KLiH2S2 (space group P-4m2) by PBE0 -> calculated smallest direct gap 4.943 eV
NaInTe2 (space group I4/mcm), at 1 GPa by TASK -> hole mass (harmonic mean over directions) 0.541 m_e
AlGa2P3O12 (space group C2) by PBE -> volume 13.6 Å³ per atom
InSn (space group P63/mmc), -0.5% biaxial strain in the (11-20) plane by PBEsol -> calculated band gap 0.00 eV [experimental value: unstrained InSn (phase not stated): band gap 0 eV (a metal, no gap)]
SnGeSi2O8 (space group Pm), biaxially strained by -2.25% in the (100) plane, cell otherwise fixed by r2SCAN -> energy relative to the unstrained cell 20.93 meV/atom, mean in-plane stress, positive in tension -16.21 GPa
SiGe (space group P3m1) by GFN1-xTB (tight binding) (remark: without LO-TO splitting) -> highest zone-center phonon frequency 386 cm⁻¹ [experimental value: Si0.5Ge0.5 (diamond-type random alloy, Fd-3m): highest zone-centre phonon 490 cm⁻¹ (film, 300 K, Raman scattering)]
Li8SiGeO8 (space group Amm2), +0.8% uniaxial strain parallel to [010] by HSE06@PBE -> calculated band gap 6.44 eV
CdHgSe2 (space group P3m1) by PBEsol -> lowest optical phonon at the zone centre (negative if imaginary) 25.74 cm⁻¹